Task: estimate the MACE-MPA-0 (machine-learned potential) result for Sr3Zr2SnO9 (Cmmm, #65).
Answer: Γ-point frequency of the computational cell's topmost phonon branch 777.0 cm⁻¹

Q: What does LDA give for zirconium tetrachloride (ZrCl4) (P2/c, #13)?
A: The mean atomic volume is 24.4 A^3/atom.
Experiment gives ZrCl4 (P2/c) a volume of 27.82 Å³/atom (diffraction).

Q: What does PBE+rVV10L give for a 2D form of YCI (C2/m, #12) (2 layers)?
A: The theoretical energy band gap is 0.00 eV.
As measured, bulk YCI (C2/m) has a band gap of 0 eV (a metal, no gap).

Q: What does HSE06@PBE give for the (110) surface of InGaAlP3 (C222_1, #20) (10.6 Å film)?
A: The theoretical direct band gap is 1.665 eV.

Task: estimate the GFN1-xTB (tight binding) result for a neutral Pt vacancy (site 1 of 3) in Pt2SSe3 (P-3m1) (36-atom cell).
Answer: mean density of states in a window of roughly ±0.4 eV centred on EF 0.386 states/eV per atom

Q: What does GGA-PBE give for the (110) surface of CsCl-type cobalt monosilicide (7.9 Å film) (remark: doubtful)?
A: The magnetization M is 0.14 μB/atom.

Task: estimate the MACE-MPA-0 (machine-learned potential) result for CoAuGeSi (Pmn2_1, #31).
Answer: mean atomic volume 15.0 A^3/atom

Q: What does GGA-PBE give for neutral interstitial N in rock salt tantalum carbide (Fm-3m, #225) (32-atom cell)?
A: The mean density of states in a window of roughly ±0.4 eV centred on EF is 0.290 states/eV per atom.

Task: estimate the GGA-PBE result for neutral interstitial H in Ga3BAs4 (P-43m, #215) (32-atom cell, from the pure elements).
Answer: defect formation energy 0.81 eV

Task: estimate the PW91 result for a Ga-on-Au substitution in AgAu2 (Immm, #71) (25% Ga).
Answer: mean density of states in a window of roughly ±0.4 eV centred on EF 0.287 states/eV per atom

Q: What does GGA-PBE give for a thin (100)-oriented layer of GaAlO3 (about 12 Å thick (on the ordered crystal's own axes))?
A: The ionisation energy is 6.80 eV.

Task: estimate the GGA-PBEsol result for the (110) surface of TiTaNbC3 (I4mm, #107) (8.9 Å film) (remark: doubtful: it includes the strain energy of another functional's geometry).
Answer: γ_surf 1.76 J/m^2

Q: What does PBE+D3(BJ) give for the (010) surface of InGaAlAs3 (Imm2, #44) (8.2 Å film)?
A: The EA is 4.00 eV.

Q: What does PET-OMAD-S (machine-learned potential) give for Au10SbAs (R32, #155)?
A: The heat of formation is 0.07 eV per atom.

Q: What does GGA-PBEsol give for MoRu3 (P63/mmc)?
A: The mean density of states in a window of roughly ±0.4 eV centred on EF is 0.924 states/eV per atom.

Task: estimate the GGA-PBE result for H2NiSO5 (C2/c, #15) (remark: doubtful).
Answer: theoretical energy band gap 1.34 eV

Q: What does PET-MAD-S 1.6 (machine-learned potential) give for InGa3AlAs5 (Imm2) (remark: without LO-TO splitting)?
A: The highest-frequency Γ mode without LO–TO splitting is 375 cm⁻¹.

Q: What does GGA-PBE give for the (11-20) surface of InGa4As5 (R3m, #160) (8.3 Å film)?
A: The EA is 3.91 eV.

Q: What does HSE06 give for a 2D form of HfSnS2Se2 (Pm, #6) (1 layer) (remark: doubtful: the step to a band edge, which was taken from another method's bands, may not hold here)?
A: The EA is 6.11 eV.

Q: What does GGA-PBE give for a neutral Te-on-S antisite defect (site 2 of 2) in Cd3SSeTe (P3m1, #156) (36-atom cell)?
A: The theoretical electronic gap between occupied and empty levels is 0.137 eV.

Task: estimate the GGA-PBE result for cesium tetrabromopalladate(II) (Cs2PdBr4) (P4/mmm, #123).
Answer: Γ-point frequency of the computational cell's topmost phonon branch 233.5 cm⁻¹

Task: estimate the SevenNet-l3i5 (machine-learned potential) result for GeSiO4 (Cc, #9).
Answer: heat of formation -2.19 eV per atom

Task: estimate the r²SCAN result for an Al-on-Sn substitution in L21 TiFe2Sn (25% Al).
Answer: mean density of states in a window of roughly ±0.4 eV centred on EF 0.327 states/eV per atom

Task: estimate the PBE+D3(BJ) result for a 2D form of HfSSe (P3m1, #156) (4 layers).
Answer: theoretical energy band gap 0.58 eV